DFT results

Task: estimate the r²SCAN result for trigonal Ag2CeN2 (P-3m1, trigonal) (+2.4% biaxial strain in the (0001) plane).
Answer: volume 15.3 Å³ per atom

Q: What does MACE-MPA-0 (machine-learned potential) give for tetragonal Hf3V2C3N2 (I4/mmm, tetragonal)?
A: The volume is 11.0 Å³ per atom.

Measurements on LiTaO3 (R3c) at ambient pressure find a volume of 10.57 Å³/atom (293 K, diffraction).
Task: estimate the PET-OMat-S (machine-learned potential) result for LiTaO3 (Pnma) (at 12 GPa).
Answer: volume 8.8 Å³ per atom

Task: estimate the LDA result for rhombohedral InSbSeTe2 (R3m, rhombohedral) (at 2 GPa).
Answer: volume 26.9 Å³ per atom

Task: estimate the PBEsol result for tetragonal Mn2Mo3Pt2Ni3 (P4/mmm, tetragonal).
Answer: volume 13.2 Å³ per atom

Task: estimate the HSE06 result for orthorhombic TiMoAuAl5 (Pmm2, orthorhombic).
Answer: volume 15.4 Å³ per atom

Q: What does MS-B86bl give for orthorhombic Cu3GaS6 (Cmmm, orthorhombic) (remark: doubtful: it relaxed to a cell whose proportions differ from the given one's by over 8%)?
A: The volume is 18.4 Å³ per atom.

Q: What does PET-OMat-S (machine-learned potential) give for orthorhombic In2AsP (Pmc2_1, orthorhombic)?
A: The volume is 28.0 Å³ per atom.

Q: What does PBEsol give for orthorhombic Pb2CdSnTe4 (Cmme, orthorhombic) (remark: doubtful: it relaxed to a cell whose proportions differ from the given one's by over 8%)?
A: The volume is 31.2 Å³ per atom.

Q: What does r²SCAN give for SrAg2SnSe4 (I-42m)?
A: The volume is 27.1 Å³ per atom.

Task: estimate the SevenNet-0 (machine-learned potential) result for cubic CoNi7 (Fm-3m, cubic).
Answer: volume 10.8 Å³ per atom

Q: What does PBEsol give for FePd3Pt5 (Imm2) (spins ferromagnetic)?
A: The volume is 14.5 Å³ per atom.

Task: estimate the PET-OMat-S (machine-learned potential) result for rhombohedral Pb3ZnS3Se (R3m, rhombohedral).
Answer: volume 25.7 Å³ per atom

Q: What does rev-vdW-DF2 give for Ta2HgBr6 (C2/m)?
A: The volume is 28.1 Å³ per atom.

Task: estimate the MACE-MPA-0 (machine-learned potential) result for orthorhombic Ti5CrMn6 (Immm, orthorhombic) (+1.5% uniaxial strain along [010]).
Answer: volume 13.0 Å³ per atom

Task: estimate the HSE12s result for cubic CaZn (Pm-3m, cubic).
Answer: volume 25.9 Å³ per atom

Q: What does HSE06 give for Si3C2Sn (P3m1) (at 4 GPa)?
A: The volume is 14.7 Å³ per atom.

Experiment gives C5H5NO3 (P-1) a volume of 10.03 Å³/atom (293 K, diffraction).
Task: estimate the rVV10 result for C5H5NO3 (P-1).
Answer: volume 9.3 Å³ per atom

Q: What does PBEsol give for tetragonal MgY2 (I4/mmm, tetragonal) (+0.75% biaxial strain in the (100) plane)?
A: The volume is 28.3 Å³ per atom.

Task: estimate the SevenNet-0 (machine-learned potential) result for BaAuP (P-6m2) (+1.5% uniaxial strain along [0001]).
Answer: volume 26.7 Å³ per atom

Q: What does r2SCAN+rVV10 give for monoclinic Cr2Ga2SeS5 (Cm, monoclinic) (spins alternating (001) planes)?
A: The volume is 19.8 Å³ per atom.

As measured, SiO2 (P3121) has a volume of 12.62 Å³/atom (diffraction).
Q: What does Vashishta (force field) give for hexagonal silica (SiO2) (P6_322, hexagonal)?
A: The volume is 15.1 Å³ per atom.

Task: estimate the r²SCAN result for tetragonal CsBe4As3 (P4/mmm, tetragonal).
Answer: volume 18.9 Å³ per atom

Task: estimate the r2SCAN+D4 result for monoclinic C5H5FIN (P2_1/m, monoclinic).
Answer: volume 13.7 Å³ per atom